DFT results

formula	symmetry	case	method	remark	result	observed
hexagonal titanium diboride	-	-	GGA-PBEsol	without LO-TO splitting	maximum zone-center phonon frequency (no LO-TO splitting) 902 cm-1	-
rock-salt SrTe	Fm-3m	-	PBE0	-	calculated E_gap 3.2 eV	smallest direct gap 3.6 eV (optical spectroscopy)
Ti2Ag	I4/mmm	+1.5% biaxial strain in the (001) plane	GGA-PBEsol	-	length of lattice vector a 2.943 Å; lattice constant c 11.58 Å; density ρ 6.742 g/cm^3; average nearest-neighbor distance 2.805 Å; shortest Ti–X distance (X in the first shell) 2.771 Å; longest Ti bond length in the first coordination shell 2.943 Å	unstrained Ti2Ag (MoSi2 type (C11b), I4/mmm): a = 2.96, c = 11.85 Å (converted to the accepted unit cell)
orthorhombic iron diselenide	-	-2.4% biaxial strain in the (100) plane	PET-MAD-S 1.6 (machine-learned potential)	-	lattice thermal conductivity at room temperature, averaged over x, y and z 31.07 W/(m K); directionally averaged lattice thermal conductivity at room temperature without isotope scattering 36.84 W/(m K)	unstrained FeSe2 (Pnnm): thermal conductivity 7.96 W/(m K) (polycrystal, 99.7% dense, 300 K, less the electrons' part, laser flash)
HfSiC₂	P3m1	at 4 GPa	HSE06@PBE	-	calculated E_gap 1.9 eV	-
Hf₂MoNbN₄	I4̄m2	-	GGA-PBEsol	without LO-TO splitting	maximum zone-center phonon frequency (no LO-TO splitting) 579 cm-1	-
L12 AuPd₃	-	-	GGA-PBEsol	-	density ρ 14.18 g/cm^3; average nearest-neighbor distance 2.775 Å; length of lattice vector a 3.925 Å; average distance from the Pd site to its 12 nearest neighbors 2.775 Å	-
LiBGeO₄	I4̄	+1.6% biaxial strain in the (001) plane	GGA-PBEsol	-	effective mass of electrons 0.58 m₀	-
LiBaSb	P6₃/mmc	-	LDA	-	mean atomic volume 30 Å^3/atom	volume 31.22 Å³/atom (293 K, diffraction)
Ti₂CuAl	P4/mmm	-	EAM (force field)	-	lowest optical phonon frequency at Γ (imaginary shown as negative) 138.9 cm-1	-
rock-salt calcium selenide	Fm3̄m	+2.4% biaxial strain in the (001) plane	PBE+D3	-	mean atomic volume 27 Å^3/atom	-
zircon-type lutetium orthophosphate	I4₁/amd	-	GGA-PBEsol	-	bulk modulus K 157 GPa	bulk modulus 184 GPa (powder, high-pressure X-ray diffraction)
zinc-blende ZnS	F4̄3m	at 2.5 GPa	GGA-PBEsol	-	mean atomic volume 19 Å^3/atom	ZnS (F-43m) at ambient pressure: volume 19.84 Å³/atom (diffraction)
CuAgI₂	P4̄m2	-	PET-OMAD-S (machine-learned potential)	doubtful: the cell and its end members may not have kept one structure	excess enthalpy over a mechanical mixture of F4̄3m CuI and F4̄3m AgI 7.100 meV per atom	-
TiWRuAg	P4mm	-	r²SCAN	-	density of states N(E) averaged over approximately EF ± 0.2 eV 0.507 states/eV per atom; average Fermi velocity 3.646 10⁵ m/s; ħω_p (directional average) 3.587 eV; in-plane Drude plasma frequency 4.129 eV; ħω_p,c 2.123 eV; direction-averaged ρλ 15.93 10⁻¹⁶ Ω m²	-
wurtzite ZnO	P63mc	at 2 GPa	Tersoff (force field)	-	mean atomic volume 12 Å^3/atom	ZnO (P63mc) at ambient pressure: volume 11.90 Å³/atom (293 K, diffraction)
Sr₄S₃O	Pm3̄m	-	GGA-PBE	-	ΔEf -2.2 eV per atom	-
antifluorite lithium selenide	-	+1% biaxial strain in the (111) plane	GGA-PBEsol	-	length of lattice vector a 5.978 Å; density ρ 2.888 g/cm^3; average nearest-neighbor distance 2.571 Å; shortest Li–X distance (X in the first shell) 2.571 Å; longest Li bond length in the first coordination shell 2.594 Å; perpendicular strain ε⊥ along the (111) normal -0.449 %	unstrained Li2Se (Fm-3m): a = 6.017 Å (295 K), density 2.91 g/cm³
ScAl3	Pm-3m	on the lattice of LiAl3	GGA-PBEsol	-	average nearest-neighbor distance 2.829 Å; average distance from the Sc site to its 12 nearest neighbors 2.829 Å	-
MgZnO₂	P4/mmm	+4.5% shear strain between [001] and [100]	GW (G0W0 from PBE)	-	calculated smallest direct gap 4.258 eV	MgZnO2 (alloy, P63mc): band gap 4.5 eV (film)
alpha′-Ag3In	Pm-3m	-	GGA-PBE	-	bulk modulus K 80 GPa	-
galena (PbS)	Fm-3m	started as Pmmn	GGA-PBEsol	-	ΔEf -0.6 eV per atom	formation enthalpy -100 kJ/mol (298 K)
HfNiGe	F-43m	-	GGA-PBE	-	calculated smallest direct gap 1.265 eV	-
t-zirconium dioxide	-	+3% uniaxial strain along [110], other dimensions held	LDA	-	ΔE vs. the undeformed cell 14.68 meV per atom; uniaxial stress (tension positive) 14.13 GPa	-
HfTiN₂	R3m	-	GGA-PBEsol	-	density ρ 8.066 g/cm^3; average nearest-neighbor distance 2.012 Å; length of lattice vector a 3.336 Å; lattice constant c 16.30 Å; average distance from the Ti site to its 4 nearest neighbors 1.997 Å	-
GaAlP₂	P3m1	-	WC	-	ΔEf -0.5 eV per atom	-
ScInN₂	R3̄m	-	PW91	doubtful: it includes the strain energy of another functional's geometry	ΔEf -1.0 eV per atom	-
CaPt₅	P6/mmm	-	GGA-PBEsol	-	bulk resistivity × MFP, c direction 8.535 10⁻¹⁶ Ω m²	-
gamma′-TaCo₃	-	+2% uniaxial strain along [001], other dimensions held	r²SCAN	-	calculated E_gap 0.0 eV	-
KSnP	P63mc	-	GGA-PBEsol	-	elastic constant C13 15.86 GPa; elastic constant C33 47.46 GPa; elastic constant C44 17.04 GPa; ν_VRH 0.237; longitudinal sound speed in the polycrystalline material 4.004 km s⁻¹; shear sound speed (polycrystalline) 2.352 km s⁻¹	-
ZrSiC₂	P3m1	-	PET-MAD-S 1.6 (machine-learned potential)	-	bulk modulus K 160 GPa	-
Ag₃Sn	Pm3̄m	-	GGA-PBEsol	-	mean atomic volume 18 Å^3/atom	Ag3Sn (Pmmn): volume 18.49 Å³/atom (diffraction)